Formula, Symmetry, System, Theory, Remark, Result, experiment
InBa2SbSe5, Cmc21, -, vdW-DF3-opt2, -, volume 30 Å³/atom, "volume = 29.56 Å³/atom (153 K, diffraction)"
CuBiOSe, P4/nmm, -, DFT (LDA), -, longitudinal speed of sound 3.96 km/s; transverse speed of sound 2.02 km/s; Debye temperature 264 K, "longitudinal speed of sound = 3290 m/s, or 3.29 km/s (298 K), transverse speed of sound = 1900 m/s (298 K), Debye temperature = 243 K (298 K, from elastic constants)"
SmCsGeSe4, P212121, on the r2SCAN+rVV10 structure, LC-ωPBE, 4f levels left out, calculated band gap 7.2 eV, band gap = 2.2 eV (orthorhombic)
zircon-type HoPO4, -, -, AM05, -, elastic constant C33 374 GPa; elastic constant C44 75.6 GPa; elastic constant C66 19.6 GPa, -
bixbyite Gd2O3, -, on the r2SCAN structure, HISS, -, calculated band gap 5.9 eV, band gap = 5.3 eV (approximate)
VMgLiO4, Cmcm, -, HSE06+D3, -, formation energy -2.6 eV/atom, -
beta-Cs2SO4, -, -, revPBE+D3, -, lattice constant a 8.425 Å; lattice constant b 6.352 Å; lattice constant c 11.162 Å, "a = 8.218, b = 6.244, c = 10.916 Å (diffraction, on the paper's own axes)"
orthoferrite SmFeO3, Pnma, -, hybrid DFT (HSE06), -, lattice constant a 5.617 Å; lattice constant b 7.694 Å; lattice constant c 5.372 Å, "a = 5.592, b = 7.706, c = 5.398 Å (diffraction, on the paper's own axes)"
α-NbO2, I41/a, -, r2SCANh, -, isotropic shear modulus 97.7 GPa; isotropic Young's modulus 259 GPa; isotropic Poisson's ratio 0.324; elastic constant C11 427 GPa; elastic constant C12 114 GPa; elastic constant C13 179 GPa, "shear modulus = 97.7 GPa (tetragonal, 298 K, Hill average from single-crystal constants, ultrasonic pulse), Poisson's ratio = 0.318 (tetragonal, 298 K, Hill average from single-crystal constants, ultrasonic pulse), C11 = 433 GPa (295 K, ultrasonic velocities), C12 = 93 GPa (295 K, ultrasonic velocities), C13 = 171 GPa (low-temperature phase (distorted rutile), single crystal, low temperature)"
tetragonal scheelite VBiO4, I41/a, -, vdW-DF2, -, volume 14 Å³/atom, VBiO4 (Pbcn): volume = 13.51 Å³/atom (diffraction)
SnGaKSe4, I222, -, hybrid DFT (HSE06), -, lattice constant a 6.470 Å; lattice constant b 8.476 Å; lattice constant c 8.421 Å, -
NaCl-type CaSe, -, -, HSE06+D3, "of the electrons alone, at long wavelengths", refractive index 2.25; birefringence 0.000, "refractive index = 2.274 (B1, at 589 nm)"
Ge, -, -, LAK, "the same as without the splitting, since it has no polar mode", highest phonon at Γ with LO-TO splitting 298 cm⁻¹, zone-centre LO phonon = 301 cm⁻¹ (300 K)
KSbSe2, P-1, -, rVV10, -, volume 31 Å³/atom, volume = 30.48 Å³/atom (diffraction)
MnV2O4, Fd-3m, -, DFT-PBEsol, -, formation energy -2.0 eV/atom, -
AuCdCsS2, Cmme, -, optB86b-vdW, -, volume 28 Å³/atom, volume = 27.93 Å³/atom (diffraction)
double perovskite WMgBa2O6, Fm-3m, -, DFT (LDA), -, lattice constant a 7.987 Å, "a = 8.112 Å (single crystal, 300 K, single-crystal X-ray diffraction)"
Be2SiO4, R-3, -, BEEF-vdW, -, elastic constant C33 372 GPa; elastic constant C44 84.3 GPa; elastic constant C66 87.0 GPa, "C33 = 391 GPa (phenacite, single crystal, 298 K), C44 = 91.4 GPa (phenacite, single crystal, 298 K)"
rock-salt NaI, -, -, optB88-vdW, -, volume 33 Å³/atom, volume = 33.90 Å³/atom (diffraction)
L12 Pd3La, -, -, vdW-DF3-opt2, -, formation energy -0.8 eV/atom, -
LaPd2As2, I4/mmm, -, B3LYP, -, formation energy -1.0 eV/atom, -
Y-211 (CuY2BaO5), -, -, PBE0, -, calculated band gap 4.6 eV, -
chalcopyrite-type ZnSiP2, -, -, PBE0, -, elastic constant C33 146 GPa; elastic constant C44 75.5 GPa; elastic constant C66 72.7 GPa, -
CsCl-type AlCo, -, -, optB88-vdW, -, net magnetic moment 0.0 μB/atom, -